Computed values

When ZnNi<sub>3</sub>O<sub>4</sub> in Pm-3m, #221 (temperature: 300) is calculated with Boltzmann equation in r²SCAN+U (remark: without scattering by spins), the average κ<sub>lat</sub> (r2SCAN+U, 300 K) is 28.8 W/m-K, the smallest principal value of the lattice thermal conductivity tensor at 300 K from the Boltzmann transport equation with r²SCAN+U is 28.82 W/m-K and the ratio of maximum to minimum directional lattice thermal conductivity at 300 K from the Boltzmann transport equation with r2SCAN+U is 1.00.
We ran Boltzmann equation in r²SCAN+U on Co<sub>4</sub>Mn<sub>5</sub>O<sub>10</sub> in Cc, #9 (temperature: 300) (remark: without scattering by spins) and found that its average κ<sub>lat</sub> (r2SCAN+U, 300 K) is 4.56 W/m-K, its smallest principal value of the lattice thermal conductivity tensor at 300 K from the Boltzmann transport equation with r²SCAN+U is 3.60 W/m-K and its ratio of maximum to minimum directional lattice thermal conductivity at 300 K from the Boltzmann transport equation with r2SCAN+U is 1.67.
When Cu<sub>2</sub>PdO<sub>3</sub> in C2/c, #15 (temperature: 300) is calculated with Boltzmann equation in r²SCAN+U (remark: without scattering by spins), the average κ<sub>lat</sub> (r2SCAN+U, 300 K) is 55.2 W/m-K, the smallest principal value of the lattice thermal conductivity tensor at 300 K from the Boltzmann transport equation with r²SCAN+U is 48.73 W/m-K and the ratio of maximum to minimum directional lattice thermal conductivity at 300 K from the Boltzmann transport equation with r2SCAN+U is 1.26.
We ran Boltzmann equation in r²SCAN+U on Co2Mn5O8 in P21 (temperature: 300) (remark: without scattering by spins) and found that its average κ<sub>lat</sub> (r2SCAN+U, 300 K) is 2.50 W/m-K, its smallest principal value of the lattice thermal conductivity tensor at 300 K from the Boltzmann transport equation with r²SCAN+U is 1.80 W/m-K and its ratio of maximum to minimum directional lattice thermal conductivity at 300 K from the Boltzmann transport equation with r2SCAN+U is 1.68.
We ran Boltzmann equation in r²SCAN+U on Ni4MnO5 in R-3m (temperature: 300) (remark: without scattering by spins) and found that its average κ<sub>lat</sub> (r2SCAN+U, 300 K) is 22.3 W/m-K, its smallest principal value of the lattice thermal conductivity tensor at 300 K from the Boltzmann transport equation with r²SCAN+U is 22.19 W/m-K and its ratio of maximum to minimum directional lattice thermal conductivity at 300 K from the Boltzmann transport equation with r2SCAN+U is 1.01.
When rock-salt NiO (temperature: 300) is calculated with Boltzmann equation in r²SCAN+U (remark: without scattering by spins), the average κ<sub>lat</sub> (r2SCAN+U, 300 K) is 41.9 W/m-K, the smallest principal value of the lattice thermal conductivity tensor at 300 K from the Boltzmann transport equation with r²SCAN+U is 41.89 W/m-K and the ratio of maximum to minimum directional lattice thermal conductivity at 300 K from the Boltzmann transport equation with r2SCAN+U is 1.00. In experiments on it, the thermal conductivity is 30 W/(m K) (300 K).
We ran Boltzmann equation in r²SCAN+U on Mg<sub>2</sub>MnF<sub>6</sub> in P-31m, #162 (temperature: 300) (remark: without scattering by spins) and found that its average κ<sub>lat</sub> (r2SCAN+U, 300 K) is 8.20 W/m-K, its smallest principal value of the lattice thermal conductivity tensor at 300 K from the Boltzmann transport equation with r²SCAN+U is 6.78 W/m-K and its ratio of maximum to minimum directional lattice thermal conductivity at 300 K from the Boltzmann transport equation with r2SCAN+U is 1.31.
We ran Boltzmann equation in r²SCAN+U on NiPd<sub>4</sub>O<sub>5</sub> in P4<sub>2</sub>/m, #84 (temperature: 300) (remark: without scattering by spins) and found that its average κ<sub>lat</sub> (r2SCAN+U, 300 K) is 46.2 W/m-K, its smallest principal value of the lattice thermal conductivity tensor at 300 K from the Boltzmann transport equation with r²SCAN+U is 43.05 W/m-K and its ratio of maximum to minimum directional lattice thermal conductivity at 300 K from the Boltzmann transport equation with r2SCAN+U is 1.22.